[r²SCAN] GaAl₃N₂P₂ [P3m1], Zn replacing Ga (ZnGa), substitution level 1/4: lattice constant a = 3.471 angstrom, lattice parameter c = 11.67 angstrom, mean distance between the dopant and its 4 nearest neighbours = 2.124 angstrom, per-atom volume change ΔV/V0 = -0.755 %
[r²SCAN] Si₂GeSn [R-3m], B replacing Si (BSi) (next to 3 Ge and 1 Sn), substitution level 1/16: lattice constant a = 4.043 angstrom, lattice parameter c = 40.08 angstrom, mean distance between the dopant and its 4 nearest neighbours = 2.253 angstrom, per-atom volume change ΔV/V0 = -2.632 %
[r²SCAN] Ba2GaSnAs [P-1]: lattice constant a = 4.637 angstrom, b = 7.997 angstrom, lattice parameter c = 10.22 angstrom
[HSE] PbBiPO₅ [P-1], Ge replacing P (GeP), substitution level 1/6: lattice constant a = 5.932 angstrom, b = 7.037 angstrom, lattice parameter c = 7.031 angstrom, mean distance between the dopant and its 4 nearest neighbours = 1.756 angstrom, per-atom volume change ΔV/V0 = 0.160 %
[r²SCAN] ScTi2Ru3 [P4/mmm], Ni substituting for Ru (next to 6 Ru and 8 Ti), 1 in 12: lattice constant a = 3.097 angstrom, lattice parameter c = 9.371 angstrom, mean distance between the dopant and its 14 nearest neighbours = 2.842 angstrom, per-atom volume change ΔV/V0 = -0.256 %
[r²SCAN] Al2PSb [R-3m]: lattice constant a = 3.705 angstrom, lattice parameter c = 19.71 angstrom, crystal density = 4.394 g/cc, average distance from each atom to its closest neighbor = 2.624 angstrom, mean separation ⟨d⟩ between phosphorus and its 6 closest neighbors = 2.543 angstrom
[r²SCAN] MgZn₆S₃Te₄ [Cm]: lattice constant a = 17.92 angstrom, b = 4.146 angstrom, lattice parameter c = 10.12 angstrom
[r²SCAN] In₇As₂Sb₅ [C2/m]: lattice constant a = 7.153 angstrom, b = 4.170 angstrom, lattice parameter c = 25.14 angstrom
[r²SCAN] TiSiO₄ (titanium orthosilicate) [P6₃mc]: lattice constant a = 5.588 angstrom, lattice parameter c = 9.105 angstrom
[GGA-PBEsol] YCr₂CoC [P4/mmm]: lattice constant a = 4.013 angstrom, lattice parameter c = 3.888 angstrom, crystal density = 6.996 g/cc, average distance from each atom to its closest neighbor = 2.139 angstrom, mean separation ⟨d⟩ between chromium and its 2 closest neighbors = 2.007 angstrom
[r²SCAN] MgScIrNi [F-43m]: lattice constant a = 6.243 angstrom
[r²SCAN+rVV10] TaW3SSe7 [P3m1]: lattice constant a = 3.321 angstrom, lattice parameter c = 25.98 angstrom
[GGA-PBEsol] La₂Co₂GeSi [P4mm], Ga replacing Ge (GaGe), substitution level 1/4: lattice constant a = 4.049 angstrom, lattice parameter c = 7.120 angstrom, mean distance between the dopant and its 4 nearest neighbours = 2.413 angstrom, per-atom volume change ΔV/V0 = 0.026 %
[r²SCAN] K2NbCl2Br4 [C2/m]: lattice constant a = 12.27 angstrom, b = 7.435 angstrom, lattice parameter c = 7.545 angstrom, crystal density = 3.425 g/cc, average distance from each atom to its closest neighbor = 2.666 angstrom, conventional unit-cell parameter β = 127.7 degrees
[r²SCAN] ThPdPb [F-43m], Ir replacing Pd (IrPd), substitution level 1/8: lattice constant a = 6.839 angstrom, mean distance between the dopant and its 8 nearest neighbours = 2.941 angstrom, per-atom volume change ΔV/V0 = 0.007 %
[r²SCAN] Hf3Ta2NbN6 [P3m1]: lattice constant a = 3.040 angstrom, lattice parameter c = 16.61 angstrom
[r²SCAN] Ti₂C (dititanium carbide) [I4₁/amd], Sn replacing Ti (SnTi), substitution level 1/16: lattice constant a = 6.116 angstrom, lattice parameter c = 8.643 angstrom, mean distance between the dopant and its 3 nearest neighbours = 2.384 angstrom, per-atom volume change ΔV/V0 = 0.930 %
[r²SCAN] RuFe₂Ga [F-43m]: lattice constant a = 5.894 angstrom
[HSE] CaAg₂SnS₄ [I-42m]: lattice constant a = 6.127 angstrom, lattice parameter c = 11.07 angstrom, crystal density = 4.019 g/cc, average distance from each atom to its closest neighbor = 2.488 angstrom, shortest nearest-neighbor distance = 2.401 angstrom
[GGA-PBEsol] Hf₄Ti₃C₂N₅ [R3m], Bi replacing Hf (BiHf) (site 2 of 4), Bi doping level: 25%: lattice constant a = 3.142 angstrom, lattice parameter c = 57.96 angstrom, mean distance between the dopant and its 6 nearest neighbours = 2.767 angstrom, per-atom volume change ΔV/V0 = 9.664 %
[r²SCAN] Sr2PtZn3Ga4 [C222], Au substituting for Zn (5-fold site), 1 in 9: lattice constant a = 6.145 angstrom, b = 6.152 angstrom, lattice parameter c = 10.65 angstrom, mean distance between the dopant and its 5 nearest neighbours = 2.636 angstrom, per-atom volume change ΔV/V0 = 0.496 %
[GGA-PBEsol] KBa₄Bi₃O [Fmmm]: lattice constant a = 12.62 angstrom, b = 12.63 angstrom, lattice parameter c = 16.59 angstrom
[r²SCAN] Ba5Co5O14 [P-3m1], S substituting for O (site 1 of 3), 1 in 14: lattice constant a = 5.655 angstrom, lattice parameter c = 12.27 angstrom, mean distance between the dopant and the closest atom = 2.104 angstrom, per-atom volume change ΔV/V0 = 3.758 %
[r²SCAN] Ca₁₀PbSb₅ [Amm2], pair in the far arrangement: lattice constant a = 13.92 angstrom, b = 15.85 angstrom, lattice parameter c = 9.106 angstrom, minimum distance between the two lead atoms = 6.961 angstrom
[r²SCAN] NbC (niobium monocarbide) [P6₃/mmc]: lattice constant a = 3.150 angstrom, lattice parameter c = 15.68 angstrom
[r²SCAN] orthorhombic bismuth metasilicate [Cmc2₁]: lattice constant a = 15.24 angstrom, b = 5.490 angstrom, lattice parameter c = 5.340 angstrom [expt.: a = 15.19, c = 5.314 Å (on the paper's own axes)]
[r²SCAN] LaZrTe₃ [C2/m], Hf replacing Zr (HfZr), substitution level 1/6: lattice constant a = 15.82 angstrom, b = 4.180 angstrom, lattice parameter c = 11.68 angstrom, mean distance between the dopant and its 6 nearest neighbours = 2.906 angstrom, per-atom volume change ΔV/V0 = -0.171 %
[HSE] Ba₂PbB₆O₁₂ [R-3]: lattice constant a = 7.220 angstrom, lattice parameter c = 19.09 angstrom
[r²SCAN] MgY₂ [P4/mmm]: lattice constant a = 3.734 angstrom, lattice parameter c = 12.80 angstrom, crystal density = 3.760 g/cc, average distance from each atom to its closest neighbor = 3.342 angstrom, shortest nearest-neighbor distance = 3.278 angstrom
[r²SCAN] LaAlTe₂ [Pm], P replacing Te (PTe) (next to 1 Al), substitution level 1/12: lattice constant a = 4.447 angstrom, b = 4.383 angstrom, lattice parameter c = 6.347 angstrom, mean distance between the dopant and the closest atom = 2.359 angstrom, per-atom volume change ΔV/V0 = -2.448 %
[r²SCAN] ScZnIn2 [P4/mmm]: lattice constant a = 4.353 angstrom, lattice parameter c = 4.287 angstrom
[r²SCAN] Ta3W4N7 [P-6m2], Sn substituting for W (site 1 of 2), 25% Sn: lattice constant a = 2.931 angstrom, lattice parameter c = 21.13 angstrom, mean distance between the dopant and its 6 nearest neighbours = 2.693 angstrom, per-atom volume change ΔV/V0 = 7.662 %